DFT results

In experiments on unstrained BiBaO3 (monoclinic distorted perovskite, C2/m), the highest zone-centre phonon is 570 cm⁻¹ (Raman scattering). PET-MAD-S 1.6 (machine-learned potential) gives rhombohedral BiBaO3 (+2.25% biaxial (11-20) strain at constant perpendicular cell length) (remark: doubtful: the cells may differ in a second way, such as a distortion that only some of them made, so their differences needn't come from the stated change; without LO-TO splitting) a highest phonon wavenumber at q = 0 (without LO–TO splitting) of 497 1/cm.